Simulation summary

Calculations on Ga3PBi2 in Imm2 with DFT-PBE yield a mass density of 6.346 g/cm^3, an average nearest-neighbor distance ⟨d_NN⟩ of 2.529 angstrom, a unit-cell parameter a of 4.311 angstrom, a lattice parameter b of 13.00 angstrom, a c-axis lattice parameter of 6.146 angstrom and an average distance from the Bi site to its 4 nearest neighbors of 2.767 angstrom. Calculations on LiZnN in P21/c with DFT-PBEsol yield a mass density of 4.325 g/cm^3, an average nearest-neighbor distance ⟨d_NN⟩ of 1.950 angstrom, a unit-cell parameter a of 4.701 angstrom, a lattice parameter b of 5.155 angstrom, a c-axis lattice parameter of 7.069 angstrom and a lattice angle β of the conventional cell of 129.3 degrees. Experiment gives LiZnN (antifluorite type, F-43m) a density of 4.61 g/cm³. Calculations on NbW2MoSi8 in P2/m with DFT-r2SCAN yield a mass density of 7.902 g/cm^3, an average nearest-neighbor distance ⟨d_NN⟩ of 2.618 angstrom, a unit-cell parameter a of 4.561 angstrom, a lattice parameter b of 4.558 angstrom, a c-axis lattice parameter of 7.898 angstrom and a lattice angle β of the conventional cell of 90.03 degrees. Calculations on CuAu I with DFT-PBE yield a mass density of 14.42 g/cm^3, an average nearest-neighbor distance ⟨d_NN⟩ of 2.739 angstrom, a unit-cell parameter a of 2.836 angstrom, a c-axis lattice parameter of 3.730 angstrom and an average distance from the Au site to its 12 nearest neighbors of 2.771 angstrom. Experimentally, CuAu (P4/mmm) has a = 2.8, c = 3.67 Å (diffraction). Experimentally, CuAu (tetra-auricupride, P4/mmm) has a density of 15.03 g/cm³. Calculations on Li7Ge2 in Cmmm with DFT-PBE yield a mass density of 2.360 g/cm^3, an average nearest-neighbor distance ⟨d_NN⟩ of 2.603 angstrom, a unit-cell parameter a of 9.212 angstrom, a lattice parameter b of 13.20 angstrom, a c-axis lattice parameter of 4.485 angstrom and an average distance from the Ge site to its 14 nearest neighbors of 2.866 angstrom. When Li7Ge2 (Cmmm) is measured, the density is 2.25 g/cm³ and a = 9.24, b = 13.21, c = 4.63 Å (on the paper's own axes). With DFT-PBEsol, we obtain for CoPt3Sn4 in R3m a mass density of 12.79 g/cm^3, an average nearest-neighbor distance ⟨d_NN⟩ of 2.634 angstrom, a unit-cell parameter a of 8.334 angstrom, a c-axis lattice parameter of 7.249 angstrom and an average distance from the Pt site to its 13 nearest neighbors of 3.088 angstrom. With DFT-PBE, we obtain for Zr5CuSb3 in P63/mcm a mass density of 7.801 g/cm^3, an average nearest-neighbor distance ⟨d_NN⟩ of 2.835 angstrom, a unit-cell parameter a of 8.633 angstrom, a c-axis lattice parameter of 5.838 angstrom and an average distance from the Cu site to its 8 nearest neighbors of 2.763 angstrom. When it is measured, a = 8.526, c = 5.786 Å (Hf5Sn3Cu type). With DFT-PBE, we obtain for SrZrIn3Sn3 in P4mm a mass density of 6.959 g/cm^3, an average nearest-neighbor distance ⟨d_NN⟩ of 3.228 angstrom, a unit-cell parameter a of 4.699 angstrom, a c-axis lattice parameter of 9.503 angstrom and an average distance from the Sr site to its 12 nearest neighbors of 3.395 angstrom. With DFT-PBEsol, we obtain for PbSiS4 in I-4 a mass density of 3.958 g/cm^3, an average nearest-neighbor distance ⟨d_NN⟩ of 2.192 angstrom, a unit-cell parameter a of 5.690 angstrom, a c-axis lattice parameter of 9.423 angstrom and an average distance from the Pb site to its 4 nearest neighbors of 2.536 angstrom. Calculations on EuVS4 in I41/amd with DFT-PBEsol yield a mass density of 3.763 g/cm^3, an average nearest-neighbor distance ⟨d_NN⟩ of 2.242 angstrom, a unit-cell parameter a of 8.990 angstrom, a c-axis lattice parameter of 7.231 angstrom and a d_avg (S site to first-shell neighbours) of 2.121 angstrom. Calculations on Bi2RuAlO6 in R-3 with DFT-PBEsol yield a mass density of 9.295 g/cm^3, an average nearest-neighbor distance ⟨d_NN⟩ of 2.020 angstrom, a unit-cell parameter a of 5.590 angstrom, a c-axis lattice parameter of 12.71 angstrom and an average distance from the Ru site to its 6 nearest neighbors of 2.050 angstrom. With DFT-PBE, we obtain for B2 CoGa in Pm-3m (-3.6% uniaxial strain along [110]) a mass density of 8.993 g/cm^3, an average nearest-neighbor distance ⟨d_NN⟩ of 2.474 angstrom, a minimum first-shell coordination distance d_min of Ga of 2.474 angstrom, a maximum first-shell bond length around gallium of 2.510 angstrom and an average strain perpendicular to the loading direction of 1.530 %. With DFT-PBE, we obtain for La3GdPt4Bi4 in P-43m (-0.75% strain applied along the [001] axis) a mass density of 10.97 g/cm^3, an average nearest-neighbor distance ⟨d_NN⟩ of 2.976 angstrom, a minimum first-shell coordination distance d_min of Gd of 2.932 angstrom, a maximum first-shell bond length around gadolinium of 2.932 angstrom and an average strain perpendicular to the loading direction of 0.210 %. Calculations on InGeSbTe4 in I-4m2 with DFT-PBEsol yield a mass density of 6.463 g/cm^3, an average nearest-neighbor distance ⟨d_NN⟩ of 2.952 angstrom, a unit-cell parameter a of 5.985 angstrom, a c-axis lattice parameter of 11.76 angstrom and an average distance from the In site to its 6 nearest neighbors of 2.987 angstrom. Experimentally, InGeSbTe4 (trigonal) has a density of 6.4722 g/cm³ (X-ray density from lattice parameters). With DFT-PBEsol, we obtain for InYO3 in P3m1 a mass density of 6.540 g/cm^3, an average nearest-neighbor distance ⟨d_NN⟩ of 2.207 angstrom, a unit-cell parameter a of 3.549 angstrom, a c-axis lattice parameter of 5.858 angstrom and an average distance from the In site to its 7 nearest neighbors of 2.320 angstrom. Calculations on SrPbHf2O6 in P42/mcm with DFT-PBEsol yield a mass density of 9.165 g/cm^3, an average nearest-neighbor distance ⟨d_NN⟩ of 2.176 angstrom, a unit-cell parameter a of 5.724 angstrom and a c-axis lattice parameter of 8.269 angstrom.